alpha-LiMgP / HSE / computed band gap Eg: 2.17 eV; vs observed: band gap = 2.43 eV (optical)
CdGaAsTe in R3m / HSE / heat of formation: -0.40 eV/atom